First-principles data

r2SCAN+rVV10 gives C$_{22}$H$_{28}$Cl$_{6}$O$_{9}$ (#160) a mean atomic volume of 10.1 Å³ per atom.

DFT-r2SCAN predicts that CsSnPO$_{4}$ (#62) has a mean atomic volume of 19.8 Å³ per atom.

DFT-r2SCAN gives Y$_{5}$Rh$_{4}$Cu (#123) a mean atomic volume of 20.1 Å³ per atom.

In the lab, Rb2NiO2 (I4/mmm) shows a volume of 22.82 Å³/atom (diffraction). r2SCAN+U predicts that Rb$_{2}$NiO$_{2}$ (#139) has a mean atomic volume of 22.6 Å³ per atom.

r2SCAN+rVV10 predicts that Sr3Y3MgSe8 (R-3m) has a mean atomic volume of 27.7 Å³ per atom.

In the lab, Rb2Pd(NO2)2Cl2 (Cmce) shows a volume of 20.71 Å³/atom (diffraction). DFT-r2SCAN gives Rb2Pd(NO2)2Cl2 (Cmce) a mean atomic volume of 20.4 Å³ per atom.

r2SCAN+rVV10 predicts that NaCaScCl6 (P-31c) has a mean atomic volume of 25.6 Å³ per atom.

Experimentally, CH2ClF (P21) has a volume of 13.39 Å³/atom (30 K, diffraction). r2SCAN+rVV10 predicts that CH$_{2}$ClF (#4) has a mean atomic volume of 12.5 Å³ per atom.

r2SCAN+rVV10 gives K2Ag2GeSe4 (Fddd) a mean atomic volume of 27.2 Å³ per atom.

DFT-r2SCAN gives Nb$_{3}$Ni$_{4}$As$_{4}$ (#6) a mean atomic volume of 14.9 Å³ per atom.

r2SCAN+rVV10 gives BaAu$_{2}$GeTe$_{2}$S$_{2}$ (#5) a mean atomic volume of 29.1 Å³ per atom.

DFT-r2SCAN gives CaSc$_{2}$Au$_{2}$ (#127) a mean atomic volume of 22.4 Å³ per atom.

DFT-r2SCAN predicts that Y4ScP5 (I4/m) has a mean atomic volume of 22.2 Å³ per atom.

DFT-r2SCAN gives La$_{4}$SnCBi (#63) a mean atomic volume of 31.8 Å³ per atom.

DFT-r2SCAN gives LaPuN$_{2}$ (#166) a mean atomic volume of 16.6 Å³ per atom.

DFT-r2SCAN predicts that V6FePt (Pm-3) has a mean atomic volume of 13.2 Å³ per atom.

DFT-r2SCAN gives Ti$_{2}$ZnSb$_{3}$ (#115) a mean atomic volume of 20.2 Å³ per atom.

DFT-r2SCAN predicts that Ag$_{2}$MgAlS$_{4}$ (#82) has a mean atomic volume of 22.1 Å³ per atom.

DFT-r2SCAN predicts that Ga2Al3O8 (C2/m) has a mean atomic volume of 9.7 Å³ per atom.

DFT-r2SCAN gives SrMg$_{2}$Si (#129) a mean atomic volume of 26.0 Å³ per atom.

DFT-r2SCAN gives Ag$_{4}$InGa$_{4}$ (#137) a mean atomic volume of 18.7 Å³ per atom.

r2SCAN+rVV10 predicts that CaGeTe2 (Pm) has a mean atomic volume of 30.5 Å³ per atom.

DFT-r2SCAN predicts that Mg$_{4}$Ga$_{2}$Al$_{5}$ (#10) has a mean atomic volume of 18.3 Å³ per atom.

DFT-r2SCAN gives Ti$_{5}$CoGa$_{4}$ (#123) a mean atomic volume of 15.0 Å³ per atom.